HSE gives orthorhombic gadolinium chromite a theoretical min. direct gap of 4.48 eV and a theoretical band gap including spin-orbit coupling of 4.39 eV. In the lab, it shows an optical gap of 3.21 eV (from a Tauc plot for a direct gap, at an unstated temperature, by diffuse reflectance, on a powder).

HSE predicts that ZnMnGa4Se8 in P-4, no. 81 has a theoretical min. direct gap of 2.59 eV and a theoretical band gap including spin-orbit coupling of 2.53 eV.